r²SCAN+D3(BJ) gives LiH4PCO3 (P21/c) a mean atomic volume of 10 Å³ per atom. Measurements on LiH4PCO3 (P21/c) find a volume of 9.95 Å³/atom (85 K, diffraction).
PET-OMat-S (machine-learned potential) gives GeSnC (Imma) a mean atomic volume of 21 Å³ per atom.
DFT (r2SCAN) gives CdAl2B6 (P6/mmm) a mean atomic volume of 9 Å³ per atom.
DFT-PBEsol predicts that Rh8Cu (I4/mmm) (at a pressure of 8 GPa) has a mean atomic volume of 13 Å³ per atom.
r²SCAN+D3(BJ)-ATM predicts that C8H10P2 (P21/c) has a mean atomic volume of 11 Å³ per atom.
DFT-PBEsol gives Ba3Ag3AuIn2 (Cm) (biaxially strained by +0.5% in the (100) plane) a mean atomic volume of 29 Å³ per atom.
DFT-PBEsol gives CsCuCoS2 (I-4m2) ([001] axis strained uniaxially by +1.5%) a mean atomic volume of 20 Å³ per atom.
r²SCAN+D3(BJ) gives C16H8F2N2Te2 (P21/c) a mean atomic volume of 12 Å³ per atom.
GFN1-xTB (tight binding) predicts that In4AlP4Sb (Imm2) (at 2 GPa) has a mean atomic volume of 26 Å³ per atom.
HSE06+D3 gives C18H4F4N4O4 (P-1) a mean atomic volume of 11 Å³ per atom.
DFT-PBEsol gives Sc5AgS8 (F-43m) (biaxially strained by -1% in the (111) plane) a mean atomic volume of 21 Å³ per atom.
M06-SX predicts that Ca3SeTe2 (P-3m1) has a mean atomic volume of 31 Å³ per atom.
SevenNet-0 (machine-learned potential) predicts that Mn3Fe3PdNi (Cmcm) has a mean atomic volume of 13 Å³ per atom.
r²SCAN+D3(BJ) predicts that C17H10N5O8Se4 (P-1) has a mean atomic volume of 12 Å³ per atom.
Stillinger-Weber (force field) predicts that Cd5HgS5Te (P3m1) has a mean atomic volume of 26 Å³ per atom.
DFT (r2SCAN) predicts that ordered In0.5Al0.5P0.5As0.5 (I41md) has a mean atomic volume of 20 Å³ per atom.
SevenNet-l3i5 (machine-learned potential) predicts that BaNiGe2 (Cmcm) has a mean atomic volume of 22 Å³ per atom.
MACE-MPA-0 (machine-learned potential) gives RhCoRu2Ni2 (Cm) (at a pressure of 16 GPa) a mean atomic volume of 12 Å³ per atom.
DFT-PBEsol gives cadmium metastannate (R-3) (R-3 configuration, 62% heteroatomic pairs) a mean atomic volume of 13 Å³ per atom.
AM05 gives MoIrCu4 (F-43m) a mean atomic volume of 12 Å³ per atom.
SevenNet-0 (machine-learned potential) gives Ti5Nb (Amm2) (-2% uniaxial strain along [001]) (remark: doubtful) a mean atomic volume of 17 Å³ per atom.
DFT (r2SCAN) predicts that BaAu5 (P6/mmm) has a mean atomic volume of 22 Å³ per atom. Experiment gives BaAu5 (P6/mmm) a volume of 21.23 Å³/atom (diffraction).
SCAN+rVV10 gives ordered Rb2Te0.5S0.5Se2 (Cm) (biaxially strained by +1.6% in the (100) plane) a mean atomic volume of 34 Å³ per atom.
GFN1-xTB (tight binding) gives ordered In0.2Al0.8P0.8As0.2 (I-4) a mean atomic volume of 22 Å³ per atom.
DFT-PBEsol gives GaAlSTeSe (P1) (biaxially strained by -1.5% in the (100) plane) a mean atomic volume of 25 Å³ per atom.
HISS predicts that HfTiNbSn (P4mm) (+0.8% biaxial strain in the (001) plane) has a mean atomic volume of 20 Å³ per atom.
HSE06+D3(BJ) predicts that C10H6Br2AgI4N2 (P-1) (at a pressure of 1 GPa) has a mean atomic volume of 17 Å³ per atom.
DFT-PBEsol predicts that Hf6AlGaN2 (Amm2) (+1.6% uniaxial strain along [001]) has a mean atomic volume of 16 Å³ per atom.
DFT (r2SCAN) predicts that MgCu2SiS2TeSe (P1) has a mean atomic volume of 21 Å³ per atom.
DFT (r2SCAN) predicts that Hf2SiNi4Ge4 (Immm) has a mean atomic volume of 15 Å³ per atom.
SevenNet-0 (machine-learned potential) gives ordered ZnS0.8Te0.2 (I-4) a mean atomic volume of 22 Å³ per atom.
DFT (r2SCAN) gives Cu6In2BiSb (P-6m2) a mean atomic volume of 18 Å³ per atom.